Computed values

| crystal | symmetry | experiment | method | remark | computed band-gap energy [eV] |
|---|---|---|---|---|---|
| NiFeSnO4 | Imma, orthorhombic | - | r2SCAN+U | - | 1.07 |
| P2S3 | Pmn21 | - | HSE | - | 3.20 |
| CsRb3Cu2P2 | Pm | - | HSE | - | 1.70 |
| Magnéli phase Ti5O9 | - | - | HSE | - | 1.33 |
| Rb2LiVBr6 | C2/m, monoclinic | - | HSE | - | 2.77 |
| Ba2AuZnGe2 | P-6m2 | - | r²SCAN | - | 0.00 |
| Ba2AgIn | P21/m, monoclinic | - | r²SCAN | - | 0.00 |
| Fr2SbF8 | C2/m, monoclinic | - | r²SCAN | - | 2.43 |
| CrVS4 | C2, monoclinic | - | HSE | - | 0.67 |
| La4Rh12B3As | Im-3m | - | r²SCAN | - | 0.00 |
| VAuGa | P21/m | - | HSE | - | 0.00 |
| CsPuH2F6 | C2/c, monoclinic | - | HSE | - | 3.65 |
| Ca5In2 | Ibam, orthorhombic | - | r²SCAN | - | 0.00 |
| cation-ordered wurtzite Zn3WN4 | - | band gap = 4.0 eV (powder, diffuse reflectance) | HSE | - | 3.85 |
| NiRh2Se4 | Fd-3m, cubic | - | HSE | - | 0.00 |
| CsNaThBr6 | P-31c, trigonal | - | HSE | - | 5.73 |
| RbTl(SO4)2 | R32, rhombohedral | - | HSE | - | 3.89 |
| Cd3(C4O4)2(OH)2 | C2/m | - | HSE | - | 3.33 |
| LiAg2ZnCl6 | P1, triclinic | - | r²SCAN | - | 0.00 |
| PrCuIn | P-62m, hexagonal | - | r²SCAN | 4f levels left out | 0.00 |
| Ag4SnSe4 | Cmcm, orthorhombic | - | HSE | - | 0.10 |
| K3InCl6 | P21/c, monoclinic | - | HSE | - | 5.02 |
| BaAgIrF6 | P312, trigonal | - | HSE | - | 3.79 |
| Rb2CmTe3O12 | C2/m, monoclinic | - | HSE | - | 1.67 |